Simulation summary

LAK gives WNi in P4/mmm (using the WIr cell parameters) a DOS near EF (about ±0.2 eV) of 0.619 states/eV per atom, a Fermi-surface average of vF of 5.123 10⁵ m/s, a degree of spin polarisation around EF of 25.09 % and a highest spin magnetic moment among all atomic sites of 0.730 Bohr magnetons.
DFT (LDA) gives LiCu2Si in Fm-3m (under an applied pressure of 20 GPa) a volume per atom of 10 Å³ per atom. Measurements on LiCu2Si (Fm-3m) at ambient pressure find a volume of 12.04 Å³/atom (diffraction).
DFT-PBEsol predicts that wurtzite ZnSe (under an applied pressure of 1 GPa) has an elastic modulus C33 of 129.8 GPa, an elastic modulus C44 of 23.34 GPa, a ν_VRH of 0.322, an isotropic aggregate VP of 4.447 km/s, an isotropic aggregate VS of 2.277 km/s and a θD from the mean sound velocity of 270.6 K. Experiment gives ZnSe (F-43m) at ambient pressure a Poisson's ratio of 0.28 (polycrystal, CVD), a longitudinal speed of sound of 4.27 km/s (298 K) and a transverse speed of sound of 2.46 km/s. Experiment gives ZnSe (cubic, F-43m) at ambient pressure a Debye temperature of 273 K (300 K).
DFT-PBEsol predicts that YCuSnSeS2 in Cc has a formation energy from the elements of -1.1 eV atom⁻¹.
DFT (LDA) gives MgGe2S2Se in Immm a formation energy from the elements of -0.7 eV atom⁻¹.
DFT-PBEsol gives Zn3SSe2 in Immm a DOS near EF (about ±0.2 eV) of 0.261 states/eV per atom.
TM predicts that wurtzite CdSe in P63mc has a volume per atom of 29 Å³ per atom. Experimentally, CdSe (P63mc) has a volume of 28.05 Å³/atom (diffraction).
DFT-PBEsol predicts that HgPb3Se3Te in R3m (under an applied pressure of 2 GPa) has a softest optical mode frequency at q = 0 (negative if unstable) of 23.10 cm^-1.
DFT-r2SCAN predicts that Au3Sn6BiSb2 in C2/m has a DOS near EF (about ±0.4 eV) of 0.436 states/eV per atom.
optB88-vdW predicts that TiSe2 in P6_3mc ((0001) in-plane biaxial strain of -0.8%) has a softest optical mode frequency at q = 0 (negative if unstable) of 26.55 cm^-1.
DFT-r2SCAN predicts that CsBe4P3 in P4/mmm (remark: doubtful) has an electron band mass of 0.36 mₑ.
r2SCAN0 gives orthorhombic SiSe2 (under an applied pressure of 0.5 GPa) a calculated direct band gap of 3.796 eV.